Calculated properties

compound, symmetry, case, lab value, theory, average volume per atom [Å³/atom]
ScTi2N3, "P-3m1, trigonal", -, -, DFT (r2SCAN), 10.0
Ta2TiCo9, P-3m1, +1.5% biaxial strain in the (0001) plane, -, PET-MAD-S 1.6 (machine-learned potential), 11.7
Zr2CoNi, "P21/m, monoclinic", -0.5% (001) biaxial strain, -, r2SCAN+rVV10, 16.0
AlB3P2Sb2, "Cmm2, orthorhombic", -, -, PET-OMAD-S (machine-learned potential), 16.7
KLiHgSe2, "I-4m2, tetragonal", -, -, PET-OMAD-S (machine-learned potential), 25.0
CoCu4, "C2/m, monoclinic", -, -, EAM (force field), 11.7
Na2Ba2BiSb, "P-4m2, tetragonal", -, -, r2SCAN+D3(BJ)-ATM, 41.6
Ti4PtZn, Cmmm, -, -, BLYP, 16.8
Ni2Cu3Al3, P-62m, -, -, SevenNet-l3i5 (machine-learned potential), 12.6
Lu3CuAg2O6, "C2/m, monoclinic", -, -, r2SCAN+rVV10, 15.1
Al5AgSe8, "F-43m, cubic", -, -, DFT (r2SCAN), 21.9
In2Ge2O7, "P21/c, monoclinic", -, "In2Ge2O7 (C2/m): volume = 12.73 Å³/atom (300 K, diffraction)", hybrid DFT (HSE06), 12.9
RbKSe, "F-43m, cubic", -, -, DFT (LDA), 36.9
B19 TiAu martensite, -, -3% (100) biaxial strain, unstrained TiAu (Pm-3m): volume = 17.23 Å³/atom (diffraction), PET-OMat-S (machine-learned potential), 16.5
KAg2PSe4, "I-42m, tetragonal", -, -, DFT (PBEsol), 25.2
CaGeTe2, R-3m, at 3 GPa, -, DFT (PBEsol), 27.1